Al$_4$PAs$_2$Sb in Cm | PBEsol | volume per atom 23.7 A^3/atom
palladium ditelluride (PdTe$_2$) in Pa-3 | SevenNet-0 (machine-learned potential) | volume per atom 25.0 A^3/atom [experimental value: PdTe2 (P-3m1): volume 23.90 Å³/atom (113 K, diffraction)]
hexagonal nickel selenide in P6$_3$/mmc | PBE | volume per atom 15.5 A^3/atom [experimental value: volume 15.51 Å³/atom (diffraction)]
rhombohedral germanium selenide, (0001) plane strained biaxially by -1% | WC | calculated direct band gap 0.281 eV [experimental value: unstrained GeSe (Pnma): smallest direct gap 1.15 eV (single crystal, room-temperature absorption)]
NbTiC$_2$ in R-3m | LAK | density of states within about 0.2 eV of the Fermi energy 0.313 states/eV per atom | mean Fermi velocity ⟨v$_F$⟩ 6.430 10⁵ m/s
Cd3PAs in Cmme | MACE-MPA-0 (machine-learned potential) | formation energy from the elements 0.09 eV/atom
HfSnO4 in Cmmm, +1.2% uniaxial strain along [001] | GLLB-SC | calculated direct band gap 4.821 eV
FeB-type TiSi in Pnma, +1.2% biaxial strain in the (001) plane | r2SCAN | distance from titanium to the furthest atom in its first coordination sphere 2.765 Å | lattice strain perpendicular to the (001) planes -0.587 %
antifluorite magnesium plumbide, under 3 GPa pressure | EAM (force field) | volume per atom 28.2 A^3/atom [experimental value: Mg2Pb (Fm-3m) at ambient pressure: volume 26.62 Å³/atom (diffraction)]
CSiO$_4$ in P-3m1 | PBEsol | formation energy from the elements -1.49 eV/atom
Sr$_2$PbTi$_3$O$_9$ in P4/mmm, (001) plane strained biaxially by +0.5% | PBE (remark: doubtful: the result may have an error that comes from the set-up or the analysis) | m$_e$* 0.64 m0
Ti$_2$TaMoSi$_4$ in Pmm2, (001) plane strained biaxially by -0.75% | PBEsol | density of states within about 0.2 eV of the Fermi energy 0.445 states/eV per atom | elastic strain energy 1.327 meV/atom | avg. in-plane stress (+ = tension) -2.036 GPa
cubic SRO in Pm-3m | PBEsol | bulk modulus K 182 GPa [experimental value: SrRuO3 (orthorhombic perovskite, Pnma): bulk modulus 192 GPa (powder, 300 K, high-pressure XRD equation of state)]
hafnium germanate (HfGeO$_4$) in Cmmm, (010) plane strained biaxially by -0.8% | PBEsol | calculated VBM–CBM gap 1.70 eV
Ga$_2$Al$_2$P$_3$As in Pm, (100) plane strained biaxially by +3.6% | rSCAN | directional harmonic mean hole mass ⟨1/m$_h$*⟩⁻¹ 0.255 m0 | elastic strain energy 31.30 meV/atom | avg. in-plane stress (+ = tension) 6.287 GPa
PbSiP$_2$ in R3m | r2SCAN+rVV10 | m$_e$* 0.33 m0
carbon (C), free-standing 2D crystal | r2SCAN | vacuum work function 4.26 eV
CdPbO$_2$ in P4mm | rev-vdW-DF2 (remark: without LO-TO splitting) | ω$_{max}$(Γ) 464 cm⁻¹
Tl$_3$AsSe$_2$S in Cm, ε_[001] = +1.6%, uniaxial | PBEsol | calculated VBM–CBM gap 0.85 eV
MnCoAs in P4/nmm | PBE (remark: doubtful) | density of states within about 0.2 eV of the Fermi energy 0.380 states/eV per atom | spin polarization near E$_F$ -22.12 %
α-PbO2-type SnO2 in Pbcn | HSEsol | calculated VBM–CBM gap 2.94 eV [experimental value: SnO2 (Pbcn): band gap 3.74 eV (film, optical transmission)]
Ag$_2$Cu$_3$NiSn$_2$ in Pm, (001) plane strained biaxially by -1.2% | PBE | density of states within about 0.2 eV of the Fermi energy 0.333 states/eV per atom | elastic strain energy 1.770 meV/atom | avg. in-plane stress (+ = tension) -1.412 GPa
FeCoB$_2$ in Pmn2$_1$, (010) plane strained biaxially by +0.75% | PBEsol | density of states within about 0.2 eV of the Fermi energy 0.646 states/eV per atom | spin polarization near E$_F$ -72.08 % | highest spin moment of any atom 1.096 μ_B | elastic strain energy 1.167 meV/atom | avg. in-plane stress (+ = tension) 3.270 GPa
tausonite (strontium titanate) | BLYP | calculated VBM–CBM gap 1.81 eV [experimental value: band gap 3.2 eV (powder, photoelectrochemical photocurrent spectrum)]